First-principles data

* BaSrSi4 (C2221): GGA-PBE crystallographic density Dx 3.803 g cm⁻³, avg. NN distance rNN 2.714 Å, a-axis lattice constant 9.376 Å, lattice parameter b 9.456 Å, c lattice constant 6.645 Å, average distance from Ba to its 8 nearest neighbors 3.377 Å
* Al2TeSe, sheet: PBE0@PBE computed largest gap near EF 2.936 eV, computed electronic gap between occupied and empty levels 2.936 eV
* trigonal C6PbSi5(10-10) surface (P31m, #157), slab thickness = 14.4 Å: GGA-PBE computed band gap Eg 1.57 eV
* monoclinic Cs4Hg2STe3 (Pm, #6): PET-MAD-S 1.6 (machine-learned potential) Hill-averaged shear modulus GH 4.17 GPa, aggregate Young's modulus Y (VRH) 11.17 GPa, Γ-point frequency of the computational cell's topmost phonon branch 338.7 cm⁻¹, energy of mixing ΔE_mix (reference states: Cs2HgS2 and Cs2HgTe2, both in space group Pbam) 9.229 meV per atom, Voigt-Reuss-Hill Poisson ratio ν_VRH 0.340, speed of sound (longitudinal, polycrystalline) 1.879 km s⁻¹
* θ-Al2Cu (I4/mcm), neutral Al-on-Cu antisite, 24-atom cell: GGA-PBE mean density of states in a window of roughly ±0.4 eV centred on EF 0.309 states/eV per atom
* orthorhombic MoSi6W2 (C222, #21): GGA-PBE average volume per atom 13.6 Å³/atom
* rhombohedral distrontium nitride(11-20) surface (R-3m, #166), slab thickness = 7.6 Å: DFT-LDA (remark: doubtful: it includes the strain energy of another functional's geometry) surface energy γ 0.85 J m-2
* Ti3NbCN3 (R3m), O substituting for N (site 2 of 3), 8.33% O: GGA-PBE a-axis lattice constant 3.053 Å, c lattice constant 29.96 Å, mean dopant-site bond length (CN = 6) 2.220 Å, per-atom volume change ΔV/V0 0.302 %
* Pb5S4Se (R-3m): GGA-PBEsol average volume per atom 26.1 Å³/atom
* θ-Al2O3 (C2/m), neutral O vacancy (site 2 of 3), 30-atom cell: GGA-PBE computed largest gap near EF 3.536 eV, computed electronic gap between occupied and empty levels 3.536 eV; vs experimental value: undoped Al2O3 (θ, C2/m): band gap = 7.4 eV
* rhombohedral COTi2(11-20) surface (R-3m, #166), slab thickness = 9.0 Å: GGA-PBEsol avg. NN distance rNN 2.059 Å, geometric slab thickness excluding atomic radii 7.619 Å, closest atom–atom distance 2.012 Å
* beta-disilver telluride(010) surface (P2_1/c, #14), slab thickness = 9.1 Å: GGA-PBE EA 4.13 eV
* tetragonal ordered Hf0.25Ti0.75N (P4/mmm, #123), point defect V(Ti) (q = 0) (site 1 of 2), pure-element reservoirs, 32-atom supercell: GGA-PBEsol formation energy E_f 3.28 eV
* monoclinic aluminum orthoniobate (C2/m, #12): GGA-PBEsol a-axis lattice constant 12.15 Å, lattice parameter b 3.765 Å, c lattice constant 6.470 Å, crystallographic density Dx 4.333 g cm⁻³, avg. NN distance rNN 1.861 Å, lattice parameter β (conventional cell) 107.8 degrees; vs experimental value: a = 12.156, b = 3.735, c = 6.489 Å (X-ray powder diffraction, on the paper's own axes)
* double perovskite cesium sodium scandium chloride (Fm-3m, #225): HSE03 computed largest gap near EF 5.343 eV, computed electronic gap between occupied and empty levels 5.343 eV
* trisilicon tetranitride, (0001) thin film, approx. thickness 7 Å, P instead of the outermost N: HSE06@PBE computed lowest direct band-gap energy E_dir 3.051 eV
* cubic BiK2NbO6 (Fm-3m, #225), point defect Zr(Bi), 1/4 substitution: r²SCAN computed largest gap near EF 0.721 eV, computed electronic gap between occupied and empty levels 0.000 eV
* hexagonal AlInN6Sr6 (P-6, #174): PW91 electron band mass 0.19 m_e
* orthorhombic CoNiPd2(110) surface (Pmm2, #25), slab thickness = 6.4 Å: RPBE (remark: doubtful: it includes the strain energy of another functional's geometry) surface energy γ 1.21 J m-2
* rhombohedral AgAl6 (R-3, #148): GGA-PBEsol a-axis lattice constant 7.548 Å, c lattice constant 6.950 Å, crystallographic density Dx 3.919 g cm⁻³, avg. NN distance rNN 2.824 Å, closest atom–atom distance 2.820 Å
* ilmenite-type zinc metasilicate: SevenNet-0 (machine-learned potential) average volume per atom 9.4 Å³/atom; vs experimental value: ZnSiO3 (C2/c): volume = 11.05 Å³/atom (diffraction)
* monoclinic ordered GaP0.4As0.6 (Cm, #8): HSE06@PBE computed largest gap near EF 1.748 eV, computed electronic gap between occupied and empty levels 1.748 eV; vs experimental value: GaP0.4As0.6 (alloy, F-43m): band gap = 1.91 eV (300 K)
* trigonal Ge2P2Te (P-3m1, #164), 2D sheet, 3L: DFT-LDA workfunction 5.21 eV
* FeB-type TiSi (Pnma): optB88-vdW mean density of states in a window of roughly ±0.4 eV centred on EF 0.433 states/eV per atom
* monoclinic MoS4Ti (Cm, #8), 2D sheet, 2L: PBE+D3(BJ) workfunction 6.16 eV
* alpha-hafnium metal(10-10) surface, slab thickness = 10.9 Å: rev-vdW-DF2 mean density of states in a window of roughly ±0.2 eV centred on EF 1.323 states/eV per atom
* C14 Mn2Zr(10-10) surface (P6_3/mmc, #194), slab thickness = 8.4 Å: GGA-PBEsol magnetic moment per atom 0.61 μB/atom
* orthorhombic AuCuIn8 (C222, #21): GGA-PBE a-axis lattice constant 6.456 Å, lattice parameter b 11.90 Å, c lattice constant 6.462 Å, crystallographic density Dx 7.886 g cm⁻³, avg. NN distance rNN 2.792 Å, closest atom–atom distance 2.777 Å
* monoclinic Al2B2GaN5 (Cm, #8): HSE computed largest gap near EF 4.276 eV, computed electronic gap between occupied and empty levels 4.276 eV
* AlB2-type lutetium diboride(11-20) surface (P6/mmm, #191), slab thickness = 11.3 Å: r²SCAN avg. NN distance rNN 2.045 Å, geometric slab thickness excluding atomic radii 9.986 Å, closest atom–atom distance 1.644 Å
* Mg2Zn3S5 (R3m), In substituting for Mg (site 2 of 2), 1 in 8: AM05 (remark: doubtful: the moment doesn't fit the electron count, so bands are partly filled on this k-mesh) total spin magnetic moment of the cell 0.556 μ_B, maximum atom-resolved spin moment 0.189 μ_B
* monoclinic MoNbS6W (Cm, #8), 2D sheet, layer number N = 1: DFT-LDA mean density of states in a window of roughly ±0.2 eV centred on EF 0.386 states/eV per atom